DFT results

Formula; Symmetry; System; Method; Remark; Volume [Å³ per atom]; lab value
rhombohedral LaYP2; R-3m, #166; -; MACE-MPA-0 (machine-learned potential); -; 25.1; -
orthorhombic CuPt2AgAl4; Pmmm, #47; -; HSE; -; 14.6; -
trigonal La2Y3LuO9; P3m1, #156; -; SevenNet-0 (machine-learned potential); -; 14.6; -
tetragonal CaFe2Si2; I4/mmm, #139; -; DFT-LDA; doubtful; 14.4; -
YLuFe2In4; Amm2; -; HSE; -; 22.0; -
orthorhombic OsSbP; Pmn21, #31; -; SevenNet-l3i5 (machine-learned potential); -; 18.2; -
SrMg2Pt; Cmcm; -; GGA-PBEsol; -; 24.2; -
cubic V2MoFe; Fm-3m, #225; -; r²SCAN; -; 12.9; -
tetragonal MoPd9Au2; I4/mmm, #139; -; GGA-PBEsol; -; 14.9; -
tetragonal TiRu2Ni; I-4m2, #119; -; SevenNet-0 (machine-learned potential); -; 13.5; -
orthorhombic Y3Pt3Sn; Cmcm, #63; -; MACE-MPA-0 (machine-learned potential); -; 22.9; -
trigonal Bi2Te3; P-3m1, #164; -2% biaxial strain parallel to (0001); GFN1-xTB (tight binding); -; 29.6; unstrained Bi2Te3 (R-3m): volume 33.87 Å³/atom (diffraction)
KCo2Se2; I4/mmm; -; DFT-LDA; -; 17.9; -
Ag7Ni2; Fmmm; -; GGA-PBEsol; -; 15.2; -
trigonal NaLiZnS2; P3m1, #156; +0.75% biaxial strain parallel to (0001); HSE; -; 18.6; -
tetragonal Ir3Pd2; I4/mmm, #139; -; PET-OMat-S (machine-learned potential); -; 14.8; -
Cs2SnI6 double perovskite; -; -; optB88-vdW; -; 45.2; volume 43.67 Å³/atom (293 K, diffraction)
monoclinic MgHgS2; C2/c, #15; -; GGA-PBEsol; -; 21.2; -
orthorhombic C26H18N4Ni; Cmc21, #36; -; r2SCAN+rVV10; -; 9.0; volume 9.38 Å³/atom (150 K, diffraction)
SnPbMg2Se2Te2; P3m1; -2% biaxial strain in the (0001) plane; WC; -; 30.3; -
orthorhombic Cu2SnTe3; Imm2, #44; +1% biaxial strain parallel to (010); HSE; -; 29.4; -
orthorhombic Cs2AuP; Cmcm, #63; -; SevenNet-0 (machine-learned potential); doubtful: it relaxed to a cell whose proportions differ from the given one's by over 8%; 36.5; -
tetragonal Sc5Co4Sn; P4/mmm, #123; -; optPBE-vdW; -; 16.8; -
AlB2-type ZrB2; -; -1% uniaxial deformation along [0001]; DFT-LDA; -; 9.8; unstrained ZrB2 (P6/mmm): volume 10.18 Å³/atom (diffraction)
tetragonal CuAu6Al; P4/mmm, #123; -; GGA-PBEsol; -; 16.0; -
triclinic Zn5Te2SSe2; P1, #1; ordered, space group P1, 67% unlike pairs; PET-OMAD-S (machine-learned potential); -; 23.8; -
tetragonal SmNi2Sb2; I4/mmm, #139; -; SevenNet-0 (machine-learned potential); not the ground state; 20.1; -
rhombohedral NaCrSe2; R-3m, #166; -; GGA-PBEsol; -; 20.2; volume 20.34 Å³/atom (4 K, diffraction)
orthorhombic Mo3Pt5; Pmm2, #25; -; EAM (force field); -; 15.4; -
cubic TaS2; Pa-3, #205; -; DFT-LDA; -; 17.7; TaS2 (Fmm2): volume 35.06 Å³/atom (diffraction)
trigonal Ba3CaRu2O9; P-3m1, #164; -; MACE-MPA-0 (machine-learned potential); -; 14.5; Ba3CaRu2O9 (P63/mmc): volume 14.60 Å³/atom (diffraction)
Cd2MgSSe2; P-3m1; -; GGA-PBEsol; -; 20.8; -